First-principles data

Calculations on a (11-20)-oriented Zn3BeS4 surface (space group R3m) with r2SCAN meta-GGA yield an IP of 6.38 eV.
In the lab, Lu2SiO5 (C2/c) shows a bulk modulus of 113 GPa (polycrystal, 295 K, impulse excitation). Calculations on Lu2SiO5 (space group P21/c) with r2SCAN meta-GGA yield a bulk modulus K of 124 GPa.
Calculations on PbF3 (space group P-31c) with HSE06+D3 yield a volume per atom of 19.1 Å^3/atom.
Calculations on ordered Hg0.5Cd0.5Te0.2S0.8 (space group I-4) with r2SCAN+rVV10 yield a G-modulus of 15 GPa and an elastic modulus of 40 GPa.
Calculations on Zr3Ta3N (space group Fd-3m) with r2SCAN meta-GGA yield a formation energy from the elements of -0.51 eV atom⁻¹.
With r2SCAN+rVV10, we obtain for AcNbO4 (space group I-4) a G-modulus of 34 GPa and an elastic modulus of 92 GPa.
With r2SCAN meta-GGA, we obtain for Ir3Si2 (space group P-3m1) (no spin) a volume per atom of 14.1 Å^3/atom.
With r2SCAN+rVV10, we obtain for RePt2 (space group P-3m1) (face: (0 0 1)) a contribution of {0001} to the surface area of the equilibrium crystal shape (ECS) of 26 %.
Calculations on ordered Mg0.25Cd0.25Zn0.5BeTe2 (space group P1) with HSE06 with spin-orbit coupling where it matters, at 300 K yield a HSE06 hole DOS mass of 0.46 m₀.
Calculations on the (100) surface of ZnSiP2 (space group Pna21) with r2SCAN meta-GGA yield a surface formation energy of 0.87 J/m^2.
With r2SCAN meta-GGA, we obtain for ZnRe2N4 (space group P6_3/mmc) a G-modulus of 89 GPa and an elastic modulus of 236 GPa.
Calculations on a (101)-oriented In2TeS4 surface (space group I4/m) with r2SCAN+rVV10 yield a surface formation energy of 0.49 J/m^2.
Calculations on ScSbSe3 (space group R3m) with r2SCAN+rVV10 yield a ρ_calc of 5.24 g cm⁻³, an E_hull (compound itself excluded from the hull) of 41 meV atom⁻¹ and a cohesion energy of 4.10 eV atom⁻¹.
Calculations on Mg2Ir2B (space group P4/mbm) with r2SCAN meta-GGA yield a formation energy from the elements of -0.46 eV atom⁻¹.
Calculations on PbPa2O6 (space group Immm) with r2SCAN meta-GGA yield a clamped-ion permittivity ε∞ computed with the r2SCAN functional of 6.17.
Calculations on Ge5Te2 (space group P-3m1) with r2SCAN+rVV10 yield a formation energy from the elements of 0.06 eV atom⁻¹.
Calculations on Rb2W2O7 (space group C2/c) with DD-r2SCANH with spin-orbit coupling yield a theoretical bandgap of 8.28 eV.
With r2SCAN meta-GGA, we obtain for a (101)-oriented Ni3PtGe4 surface (space group Pm) (no spin) a surface formation energy of 1.40 J/m^2.
With r2SCAN meta-GGA, we obtain for Ac3Si6N11 (space group Pmmn) a magnetization M of 0.00 μB per atom.
Calculations on TlCu2TaS4 (space group Ama2) with r2SCAN meta-GGA yield a magnetization M of 0.00 μB per atom.
With r2SCAN meta-GGA, we obtain for a (110)-oriented VFe3B4 surface (space group Pmm2) a surface formation energy of 2.51 J/m^2.
Calculations on La5Ge2Se2 (space group P-3m1) with r2SCAN+D4 yield a volume per atom of 31.9 Å^3/atom.
Calculations on La4Ni3Ir (space group Pmm2) with r2SCAN meta-GGA yield a bulk modulus K of 63 GPa.
Calculations on Cs2Li7Sb3 (space group R3m) with r2SCAN+rVV10 yield a ρ_calc of 3.47 g cm⁻³, an E_hull (compound itself excluded from the hull) of 56 meV atom⁻¹ and a cohesion energy of 2.43 eV atom⁻¹.
When Si (Fd-3m) is measured, the surface energy is 1.23 J/m² ({111} implied). With r2SCAN meta-GGA, we obtain for a (211)-oriented Si surface a surface formation energy of 1.66 J/m^2.
Calculations on RuC2O2Cl2 (space group C2/c) with r2SCAN meta-GGA yield a ρ_calc of 2.78 g cm⁻³, an E_hull (compound itself excluded from the hull) of -40 meV atom⁻¹ and a cohesion energy of 5.17 eV atom⁻¹.
With r2SCANh, we obtain for Ag32OsO2(N2SO2)7N2 (space group P1) a formation energy from the elements of 0.00 eV atom⁻¹.
With r2SCAN+rVV10, we obtain for Hg3Cd4O6(OH)Cl (space group P21/c) a ρ_calc of 8.07 g cm⁻³, an E_hull (compound itself excluded from the hull) of 11 meV atom⁻¹ and a cohesion energy of 2.94 eV atom⁻¹.
With r2SCAN meta-GGA, we obtain for Mn3FeOs4 (space group Amm2) a ρ_calc of 15.39 g cm⁻³, an E_hull (compound itself excluded from the hull) of 51 meV atom⁻¹, a cohesion energy of 5.84 eV atom⁻¹ and a total DOS at the Fermi energy of 0.73 per eV per atom.
With r2SCAN meta-GGA, we obtain for TaMo2Ga2B4 (space group P42/mmc) a formation energy from the elements of -0.46 eV atom⁻¹.
Calculations on a (0001)-oriented Zr8Al4C7S5 surface (space group P3m1) with r2SCAN meta-GGA yield a surface formation energy of 0.05 J/m^2.
With r2SCAN meta-GGA, we obtain for Ni12Pd4B (space group Im-3m) a maximum on-site magnetic moment of 0.87 Bohr magnetons, a saturation magnetic polarisation Js of 0.52 T, an absolute spin polarisation at the Fermi level of 73 % and an energy advantage of parallel spin alignment over the best alternative arrangement of 41 meV per magnetic atom.